With MS-PBEl, we obtain for La₆Bi₃PTe₂ in C2/m a density of states within about 0.4 eV of the Fermi energy of 0.365 states/eV per atom. Calculations on ordered GeS₀.₂Se₀.₆Te₀.₂ in R3m (ordering with R3m symmetry, 29% of pairs unlike) with BLYP yield a calculated energy gap of 0.49 eV. With r²SCAN, we obtain for PbSO₃ in P2₁/m (under +2.4% shear between [010] and [100]) an average nearest-neighbor distance of 1.741 Å, a shortest S nearest-neighbour distance of 1.530 Å and a largest S–ligand distance in the first coordination shell of 1.542 Å. With GGA-PBEsol, we obtain for CaS₂O₇ in P1̄ an average volume per atom of 16.8 Å^3/atom. With r²SCAN, we obtain for SrSn2Se3 in Immm (-2.4% uniaxial strain along [010]) an average volume per atom of 28.2 Å^3/atom. Calculations on MgPb₃TeSe₃ in P1 (fixed MgCd₃TeSe₃ cell) with mBEEF yield a calculated direct gap Eg,dir of 1.086 eV. Calculations on MgInSnSb in P4mm (+1.5% uniaxial strain along [001], other dimensions held) with r²SCAN (remark: doubtful) yield a density of states within about 0.2 eV of the Fermi energy of 0.361 states/eV per atom and a Fermi velocity averaged over the Fermi surface of 9.965 10⁵ m/s. With AM05, we obtain for Co₃CuInSn in P3m1 an average volume per atom of 13.2 Å^3/atom. With GGA-PBEsol, we obtain for CsBr in Pm3̄m (fixed TlBr cell) a calculated direct gap Eg,dir of 4.144 eV. In the lab, unstrained CsBr (CsCl type, Pm-3m) shows a band gap of 7.3 eV (mostly low-temperature values). Calculations on UCr₄C₄ in I4/m with r²SCAN yield a heat of formation of -0.14 eV per atom. Calculations on HfRuFeGe in F4̄3m (fixed TiRuFeGe cell) with GGA-PBEsol yield a magnetization M of 0.00 μB/atom. Calculations on ordered ScInSe₀.₅S₂.₅ in Cm with PET-OMat-S+D3(BJ) (machine-learned potential) yield a lowest optical-branch frequency at the BZ center (negative for an imaginary mode) of 31.01 cm⁻¹. Calculations on C6H8N2O2 in P21/c (at 6 GPa) with PET-OMat-S+D3(BJ) (machine-learned potential) yield a lowest optical-branch frequency at the BZ center (negative for an imaginary mode) of 95.70 cm⁻¹. Calculations on SrCdSCl₂ in P2/m with r2SCAN+rVV10 yield a calculated direct gap Eg,dir of 2.367 eV. Calculations on BiMnF6 in R-3 with r²SCAN yield a magnetization M of 0.50 μB/atom. Calculations on ordered Si₀.₂Ge₀.₈ in R3̄m (pressure: 1.5 GPa) with HSE yield a calculated energy gap of 0.98 eV. Experiment gives Si0.2Ge0.8 (alloy, Fd-3m) at ambient pressure a band gap of 0.86 eV (single crystal). With rev-vdW-DF2+SOC, we obtain for H₂Mn₂O₃ in P3̄m1 (fixed H₂Zn₂O₃ cell) a magnetization M of 1.38 μB/atom. Calculations on VNb₃C₂N₂ in P3m1 with SevenNet-l3i5 (machine-learned potential) yield a bulk modulus of 298 GPa. Calculations on C40 MoSi₂ (ε_[0001] = +1.5%, uniaxial) with GGA-PBEsol yield an average volume per atom of 13.3 Å^3/atom. Measurements on unstrained MoSi2 (I4/mmm) find a volume of 13.42 Å³/atom (diffraction). Calculations on Cd₂Ga₂O₅ in R3m with r²SCAN (remark: doubtful) yield a directionally averaged hole effective mass (harmonic mean) of 1.092 m_e. Calculations on GaAl₂B₂As₅ in R3m with PBEsol+D3(BJ) yield a calculated direct gap Eg,dir of 0.386 eV. Calculations on Rh₈Ag in I4/mmm with GGA-PBEsol yield a heat of formation of 0.28 eV per atom. With r2SCAN+D3(BJ)-ATM, we obtain for C₃H₆Cl₆Si₃ in P1̄ (pressure: 0.5 GPa) (remark: doubtful) a CBM effective mass of 2.61 m_e. Calculations on Sr₂Al₂Te₅ in P3̄m1 with rev-vdW-DF2 yield an average volume per atom of 35.2 Å^3/atom.